First-principles data

r²SCAN+U run on KFeOF2 (space group Imma) finished: mean atomic volume = 12.8 Å3/atom
r2SCAN run on Cs2BeCo2Se4 (space group P42/nnm) finished: mean atomic volume = 27.1 Å3/atom
r²SCAN+U run on MgNiO2 (space group Fd-3m) finished: mean atomic volume = 9.2 Å3/atom
r2SCAN run on Mn3NiZnB4 (space group Imm2) finished: mean atomic volume = 9.1 Å3/atom
r²SCAN+rVV10 run on AgAu2I3 (space group P-421m) finished: mean atomic volume = 31.8 Å3/atom
r2SCAN run on Rb2CoGaS4 (space group C2) finished: mean atomic volume = 28.1 Å3/atom
PBE+U run on Ac2NiMnO6 (space group Fm-3m) finished: mean atomic volume = 12.4 Å3/atom
r²SCAN+rVV10 run on KBiSe2 (space group R-3m) finished: mean atomic volume = 30.0 Å3/atom; vs expt.: volume 30.22 Å³/atom (298 K, diffraction)
r2SCAN run on SrCaAu2Si2 (space group P-6m2) finished: mean atomic volume = 23.1 Å3/atom
r2SCAN run on technetium mononitride (TcN) (space group Imm2) finished: mean atomic volume = 11.5 Å3/atom
r2SCAN run on HfFe2Si2 (space group I4/mmm), no spin finished: mean atomic volume = 13.3 Å3/atom
r2SCAN run on ZrFeSi (space group Pnma) finished: mean atomic volume = 15.4 Å3/atom
r2SCAN run on Mn2VSe3 (space group P63/mcm) finished: mean atomic volume = 19.4 Å3/atom
r2SCAN run on BaNi3In5 (space group P6/mmm) finished: mean atomic volume = 23.1 Å3/atom
r2SCAN run on RbSc(SO4)2 (space group P-3m1) finished: mean atomic volume = 15.9 Å3/atom
r2SCAN run on GdMg6Pt3 (space group P-6m2) finished: mean atomic volume = 20.3 Å3/atom